Calculated properties

B1 NaF, 4 GPa by DFT-r2SCAN → lattice parameter a 4.481 Å, theoretical density 3.100 g/cm³, mean nearest-neighbour (NN) spacing 2.240 Å, shortest Na–neighbor distance in the first coordination shell 2.240 Å, distance from sodium to the furthest atom in its first coordination sphere 2.240 Å, relative change in volume ΔV/V0 -6.473 %; vs experiment: NaF (rock salt, Fm-3m) at ambient pressure: a = 4.624 Å; NaF (villiaumite, cubic, Fm-3m) at ambient pressure: density 2.79 g/cm³
coesite (SiO2), -3% equibiaxial strain in (001) by HSE06@PBE → calculated smallest valence-to-conduction band gap at the same k-point 8.092 eV; vs experiment: unstrained SiO2 (P42/mnm): optical gap 8.75 eV (single crystal, 290 K, optical absorption threshold)
Al2PAs (P3m1), +3% biaxial strain in the (0001) plane, other dimensions held by GFN1-xTB (tight binding) → elastic strain energy 18.49 meV/atom, mean in-plane stress (negative in compression) 4.215 GPa
Ge3Si5 (Amm2, #38) by GFN1-xTB (tight binding) → volume 23 Å3/atom
ScSr2TaO6 (Pmm2) by DFT-PBEsol → theoretical density 6.246 g/cm³, mean nearest-neighbour (NN) spacing 2.120 Å, lattice parameter a 4.028 Å, unit cell dimension b 8.138 Å, lattice parameter c 4.032 Å, average nearest-neighbor distance at the 6-coordinate Sr site 2.737 Å
HgZnTe2 (P-4m2), -4.5% uniaxial strain along [001] by DFT-PBE → elastic strain energy 6.016 meV/atom, uniaxial stress (+ tensile, − compressive) -1.195 GPa
ScMg2Se3F (P-6m2), +3% biaxial strain in the (0001) plane by DFT-PBEsol → lattice parameter a 3.902 Å, lattice parameter c 10.01 Å, theoretical density 4.399 g/cm³, mean nearest-neighbour (NN) spacing 2.595 Å, shortest Sc–neighbor distance in the first coordination shell 2.253 Å, distance from scandium to the furthest atom in its first coordination sphere 2.253 Å
TiTa2NbAl12 (Pmmm) by DFT-PBE → distance from titanium to the furthest atom in its first coordination sphere 2.884 Å